Calculated properties

Formula & Space group & Case & experimental value & Theory & Remark & Result \\
\hline
Ba4NiAgO8 & Cmmm & +1% uniaxial strain along [100] & - & PBEsol+DMFT & - & maximum dynamically screened moment of a d shell in the paramagnetic state 0.123 μB; largest instantaneous d-shell magnetic moment 1.209 μB; quasiparticle mass enhancement 1.128 \\
Hg$_{3}$Al$_{2}$Se$_{6}$ & R3, no. 146 & - & - & GW (G₀W₀@r2SCAN) & - & computed E$_{g}$ 1.6 eV \\
MgNbRuAl & F$\bar{4}$3m, no. 216 & - & - & PET-OMat-S (machine-learned potential) & - & lowest zone-centre optic mode frequency (negative when imaginary) 180.3 1/cm \\
CdLa2MnO6 & R3 & R3 order with 57% unlike pairs & - & r2SCAN+rVV10 & - & maximum local spin moment 2.648 μB \\
Co$_{2}$CrGaO$_{6}$ & R3, no. 146 & under biaxial strain of +0.8% in the (0001) plane & - & MACE-MPA-0 (machine-learned potential) & - & strain energy per atom 1.081 meV per atom; average of the two in-plane principal stresses (tension taken as positive) 2.236 GPa \\
BaCa2GaO4F & I4/mcm & -3% biaxial strain in the (001) plane, other dimensions held & - & DFT-HSE06 & - & average nearest-neighbor distance ⟨d$_{NN}$⟩ 2.108 Å; minimum distance from Ba to its nearest neighbors 2.774 Å; first-shell Ba bond distance (max.) 2.788 Å \\
MgV$_{5}$O$_{12}$ & C2, no. 5 & - & - & r2SCAN+D3(BJ)-ATM & doubtful: it includes the strain energy of another functional's geometry & heat of formation -2.6 eV atom⁻¹ \\
C$_{2}$Cl$_{4}$N$_{3}$P & Cmcm, no. 63 & at p = 1.5 GPa & - & r2SCAN+D4 & - & directional harmonic mean hole mass ⟨1/m$_{h}$*⟩⁻¹ 1.571 m_0 \\
Al$_{4}$PNSb$_{2}$ & I$\bar{4}$2m, no. 121 & - & - & DFT-HSE06 & doubtful: it includes the strain energy of another functional's geometry & heat of formation -0.4 eV atom⁻¹ \\
trüstedtite (Ni$_{3}$Se$_{4}$) & - & +1.5% biaxial (001) strain at constant perpendicular cell length & unstrained Ni3Se4 (C2/m): band gap 0 eV (metallic, no gap) & DFT (LDA) & - & computed E$_{g}$ 0.0 eV \\
GaBN$_{2}$ & Aem2, no. 39 & in the AlBN$_{2}$ lattice & - & rev-vdW-DF2 & - & CBM effective mass 0.71 m_0 \\
PbS & I4/mmm, no. 139 & - & PbS (Fm-3m): formation enthalpy -100.4 kJ/mol (298 K) & rev-vdW-DF2 & - & heat of formation -0.6 eV atom⁻¹ \\
WOBr$_{4}$ & I4, no. 79 & under biaxial strain of -1.5% in the (001) plane & - & M11-L & - & computed E$_{g}$ 1.4 eV \\
ordered Mg$_{0.625}$Hg$_{0.375}$ & Cmmm, no. 65 & - & - & DFT-r2SCAN & - & mass density 7.261 g/cm^3; average nearest-neighbor distance ⟨d$_{NN}$⟩ 2.926 Å; lattice parameter a 7.662 Å; lattice parameter b 9.390 Å; lattice parameter c 4.599 Å; average Hg-site bond length (first coordination sphere) 3.169 Å \\
Pt$_{2}$Al$_{3}$ & P6$_{3}$/mmc, no. 194 & at p = 9 GPa & - & DFT (LDA) & - & computed E$_{g}$ 0.0 eV \\
Pb$_{3}$SSe$_{2}$ & P$\bar{3}$m1, no. 164 & - & - & DFT-PBEsol & without LO-TO splitting & highest optical phonon frequency at Γ 200 1/cm \\